[r²SCAN] Cs2Na2BeP2 (space group R-3m, rhombohedral): average volume per atom = 33 Å^3/atom
[r²SCAN] TmPt2Al (space group P6_3/mmc, hexagonal): average volume per atom = 18 Å^3/atom
[r²SCAN] NiZrS2 (space group P3m1, trigonal): average volume per atom = 17 Å^3/atom
[r²SCAN] LuIrSi (space group Pnma): average volume per atom = 17 Å^3/atom [experimental value: volume 16.97 Å³/atom (diffraction)]
[r²SCAN] Nb2O5 (space group C2, monoclinic): average volume per atom = 11 Å^3/atom [experimental value: Nb2O5 (C2/c): volume 11.91 Å³/atom (diffraction)]
[r²SCAN+rVV10] Mg2ScNbO6 (space group R3, rhombohedral): average volume per atom = 11 Å^3/atom
[r²SCAN+rVV10] BaZr2S3 (space group P-3m1): average volume per atom = 21 Å^3/atom
[r²SCAN] Sc2B (space group R-3m, rhombohedral): average volume per atom = 17 Å^3/atom
[r²SCAN] GaGeSiAs (space group R3m, rhombohedral): average volume per atom = 22 Å^3/atom
[r²SCAN+rVV10] Na2HgSn (space group Cmcm, orthorhombic): average volume per atom = 28 Å^3/atom
[r²SCAN] Li2PdPt (space group P-6m2, hexagonal): average volume per atom = 14 Å^3/atom
[r²SCAN] Ca3SnN (space group Pm-3m): average volume per atom = 23 Å^3/atom